Bi12SiO20 in I23 | BEEF-vdW | elastic constant C33: 104 GPa | elastic constant C44: 19.2 GPa | elastic constant C66: 19.2 GPa; vs observed: C44 = 25 GPa (cubic, single crystal)
TbB4 in P4/mbm | r2SCANh | elastic constant C33: 464 GPa | elastic constant C44: 119 GPa | elastic constant C66: 143 GPa
HfB₂O₅ in #14 | rVV10 | elastic constant C33: 423 GPa | elastic constant C44: 144 GPa | elastic constant C66: 125 GPa
K2Ca(CO3)2 in R-3m | rVV10 | elastic constant C33: 57.1 GPa | elastic constant C44: 12.8 GPa | elastic constant C66: 43.6 GPa
chalcopyrite CuAlS2 in I-42d | HSE06+D3 | elastic constant C33: 124 GPa | elastic constant C44: 50.4 GPa | elastic constant C66: 50.1 GPa
strontianite (strontium carbonate) | HSEsol | elastic constant C33: 113 GPa | elastic constant C44: 39.6 GPa | elastic constant C66: 28.0 GPa
huanzalaite (magnesium tungsten oxide) | HSE | elastic constant C33: 297 GPa | elastic constant C44: 75.5 GPa | elastic constant C66: 39.2 GPa
palladium | AM05 | elastic constant C33: 246 GPa | elastic constant C44: 75.7 GPa | elastic constant C66: 75.7 GPa; vs observed: C44 = 71.7 GPa (single crystal)
Ta in Im-3m | r²SCAN | elastic constant C33: 275 GPa | elastic constant C44: 76.7 GPa | elastic constant C66: 76.7 GPa; vs observed: C44 = 82.6 GPa (single crystal)
K2Cd(CN)4 in Fd-3m | revTPSS | elastic constant C33: 19.1 GPa | elastic constant C44: 3.0 GPa | elastic constant C66: 3.0 GPa
filled skutterudite PrFe₄P₁₂ | rVV10 | elastic constant C33: 295 GPa | elastic constant C44: 108 GPa | elastic constant C66: 108 GPa
scheelite lithium yttrium fluoride | HSE06+D3 | elastic constant C33: 175 GPa | elastic constant C44: 42.0 GPa | elastic constant C66: 25.4 GPa; vs observed: C33 = 156 GPa (single crystal), C44 = 40.6 GPa (ultrasonic), C66 = 17.7 GPa (tetragonal, single crystal, 298 K)